DFT results

AgInSb2 in C2/m by PET-OMAD-S (machine-learned potential) (remark: without LO-TO splitting) => highest-frequency Γ mode without LO–TO splitting 134 cm^-1
rutile TiO2 in P42/mnm, +1% biaxial strain in the (001) plane, other dimensions held by DFT (LDA) (remark: without LO-TO splitting) => highest-frequency Γ mode without LO–TO splitting 799 cm^-1; vs measured: unstrained TiO2 (rutile, P42/mnm): highest zone-centre phonon = 826 cm⁻¹ (Raman)